Computed values

Crystal & Space group & Theory & Result & lab value \\
\hline
monoclinic trilithium tantalate (Li3TaO4) & C2/m, monoclinic & DFT-HSE06 & lattice constant a 9.875 Å; lattice constant b 3.044 Å; lattice constant c 5.117 Å; density 5.891 g/cm³; mean distance to the nearest neighbour 1.979 Å; β of the conventional cell 103.1 ° & - \\
beta-BiI & C2/m & r²SCAN+D3(BJ) & lattice constant a 14.82 Å; lattice constant b 4.378 Å; lattice constant c 10.60 Å & a = 14.386, b = 4.43, c = 10.493 Å (on the paper's own axes) \\